Computed values

Al2YLaO6 (space group I-42m)
functional: HSE06
calculated band gap: 5.20 eV

ZrTiO4 (zirconium titanate) (space group P2_1/m), +0.75% biaxial strain in the (100) plane
functional: PBE
energy relative to the unstrained cell: 1.112 meV/atom
mean in-plane stress, positive in tension: 2.228 GPa

Sn4S5Se3 (space group Cm), Cm order with 46% unlike pairs
functional: HSE06@PBE
calculated band gap: 1.28 eV
experiment: SnS1.25Se0.75 (alloy, P-3m1): optical gap = 1.71 eV (300 K, piezoreflectance)

MoWO5 (space group Amm2), +2.4% biaxial strain in the (001) plane
functional: r2SCAN
lattice constant a: 3.881 Å
lattice constant b: 3.826 Å
lattice constant c: 12.87 Å
density: 6.255 g/cm³
mean distance to the nearest neighbour: 1.919 Å
shortest distance from O to its first shell of neighbours: 1.831 Å

Ti2CdMgO6 (space group R3), -1.2% uniaxial strain along [1-100]
functional: SevenNet-l3i5 (machine-learned potential)
energy relative to the unstrained cell: 0.992 meV/atom
uniaxial stress, positive in tension: -2.333 GPa

Ni3Pt (space group R-3m), spins ferromagnetic
functional: LDA
net moment: 0.57 μB/atom
experiment: Ni0.75Pt0.25 (alloy): saturation moment per atom = 0.44 μB

BaSrHf2O6 (space group P4/mmm)
functional: PBE
energy of formation: -3.53 eV/atom

VGaS2Se2 (space group Pm)
functional: LDA
density of states within about 0.2 eV of the Fermi level: 0.513 states/eV per atom

AlLuLa2O6 (space group C2/m)
functional: PBEsol
remark: doubtful: it includes the strain energy of another functional's geometry
energy of formation: -3.52 eV/atom

HfSiGe2 (space group Pm)
functional: PBE
lowest optical phonon at the zone centre (negative if imaginary): 34.32 cm⁻¹

CuBa2HgO4 (space group P4/mmm), -3% biaxial strain in the (001) plane
functional: PBEsol
calculated band gap: 0.00 eV

MoW (space group Cmmm)
functional: PBEsol
remark: without LO-TO splitting
top optical phonon: 252 cm-1

SnSiTe (space group P4/nmm), +0.8% biaxial strain in the (001) plane
functional: rev-vdW-DF2
calculated band gap: 0.00 eV

VHfN2 (space group P4/mmm)
functional: MACE-MPA-0 (machine-learned potential)
remark: not the ground state; without LO-TO splitting
top optical phonon: 464 cm-1

K2InGaCl6 (space group Fm-3m)
functional: PBEsol
density: 2.755 g/cm³
mean distance to the nearest neighbour: 2.697 Å
lattice constant a: 10.47 Å
mean distance from the In site to its 6 nearest neighbours: 2.846 Å

InBAsSb (space group Pmm2)
functional: PET-OMat-S (machine-learned potential)
lowest optical phonon at the zone centre (negative if imaginary): 20.08 cm⁻¹